Computed values

[r²SCAN+rVV10] nickel stannate [No. 148], under uniaxial strain of -0.75% in the [11-20] direction: net magnetic moment = 0.40 μB per atom
[PBEsol+DMFT] TiAsPS6 [No. 146]: largest lasting moment of a d shell in the paramagnet = 0.004 μB, largest instantaneous moment of a d shell = 1.438 μB
[LDA] La2InCu [No. 225], constrained to the La2AgCu lattice: density of states within about 0.2 eV of the Fermi level = 1.101 states/eV per atom, mean Fermi velocity = 2.961 10⁵ m/s
[LDA (VWN)] MoAl5 [No. 182]: density of states within about 0.4 eV of the Fermi level = 0.199 states/eV per atom
[PBEsol] Ba3HfZr2O9 [No. 164], shear strain of +1.12% between the [0001] and [11-20] directions: energy relative to the unstrained cell = 0.635 meV/atom, shear stress = 1.249 GPa
[AM05] TiWPtAl5 [No. 25]: volume = 15.0 Å³ per atom
[r2SCAN] CdHgZnSe3 [No. 8]: density = 6.344 g/cm³, mean distance to the nearest neighbour = 2.524 Å, lattice constant a = 14.04 Å, lattice constant b = 4.215 Å, lattice constant c = 6.021 Å, β of the conventional cell = 115.3 °
[optPBE-vdW] black phosphorus [No. 64], shear strain of +1.5% between the [100] and [001] directions (remark: doubtful: so small a gap may close between the k-points): calculated band gap = 0.08 eV [expt.: unstrained P (orthorhombic layered black phosphorus, Cmce): band gap = 0.3 eV (electrical measurements)]
[r2SCAN] HgPb3Se3Te [No. 160]: volume = 32.4 Å³ per atom
[HSE06] Y3LuZn2In2 [No. 107]: calculated band gap = 0.00 eV
[PET-OMAD-S (machine-learned potential)] WPt [No. 51]: volume = 15.1 Å³ per atom
[PBEsol] CaMg2Sb2 [No. 164], under uniaxial strain of +1% in the [11-20] direction: energy relative to the unstrained cell = 0.571 meV/atom, uniaxial stress, positive in tension = 0.671 GPa
[PBEsol] Li2Ga [No. 63], under uniaxial strain of -2% in the [010] direction (remark: without LO-TO splitting): highest zone-center phonon frequency = 426 cm⁻¹
[rVV10] SICl [No. 1] (remark: doubtful: it relaxed to a cell whose proportions differ from the given one's by over 8%): volume = 33.6 Å³ per atom
[MS2] Heusler MnCo2Ge, at a pressure of 10 GPa: density of states within about 0.2 eV of the Fermi level = 0.324 states/eV per atom, mean Fermi velocity = 4.899 10⁵ m/s, spin polarisation near the Fermi level = 99.95 %, largest spin moment on one atom = 3.043 μB [expt.: MnCo2Ge (Fm-3m) at ambient pressure: ordered moment = 3.25 μB (for Mn, XMCD)]
[HSE06] CaMgAsO4F [No. 15], at a pressure of 4 GPa: calculated band gap = 6.55 eV
[EAM (force field)] L12 Pt3Ag [No. 221], under uniaxial strain of -0.8% in the [001] direction: energy relative to the unstrained cell = 0.398 meV/atom, uniaxial stress, positive in tension = -1.058 GPa
[r2SCAN] Al6P5Sb [No. 156] (remark: without LO-TO splitting): highest zone-center phonon frequency = 474 cm⁻¹
[HSE06] ordered PtS0.5Se0.5 [No. 115], under uniaxial strain of -1% in the [110] direction: lowest optical phonon at the zone centre (negative if imaginary) = 103.3 cm⁻¹
[BEEF-vdW] BaCdAg2Zn [F222]: volume = 27.0 Å³ per atom
[LDA] RuCo2Ga [No. 225]: lowest optical phonon at the zone centre (negative if imaginary) = 182.0 cm⁻¹
[PBEsol] ordered Sr0.75Ca0.25O [No. 221] (remark: without LO-TO splitting): highest zone-center phonon frequency = 336 cm⁻¹
[rVV10] Al2PbBr6 [R3]: calculated band gap = 2.25 eV
[r2SCAN] TiGe2O6 [No. 162]: formation energy = -2.26 eV per atom
[PBEsol] SrAgO2 [No. 123]: bulk modulus = 106 GPa
[r²SCAN+D3(BJ)-ATM] K2TeCl4I2 [I4/mmm], at 4.5 GPa (remark: without LO-TO splitting): highest zone-center phonon frequency = 315 cm⁻¹
[BEEF-vdW] digallium pentatelluride [No. 36]: volume = 35.9 Å³ per atom
[PET-MAD-S 1.6 (machine-learned potential)] B2AsSb [R3m]: volume = 15.9 Å³ per atom
[r2SCAN] Ni2In3 [No. 164]: density of states within about 0.2 eV of the Fermi level = 0.313 states/eV per atom
[r2SCAN] L12 AlCu3, at a pressure of 3 GPa: density of states within about 0.2 eV of the Fermi level = 0.285 states/eV per atom, mean Fermi velocity = 11.22 10⁵ m/s
[r²SCAN+D3(BJ)] ordered SnS0.25Se1.75 [No. 156], constrained to the Pt4SSe7 lattice: density of states within about 0.4 eV of the Fermi level = 0.098 states/eV per atom
[HSE06] Zr2RuSi2 [Immm], -1% uniaxial strain along [001]: lowest optical phonon at the zone centre (negative if imaginary) = 154.4 cm⁻¹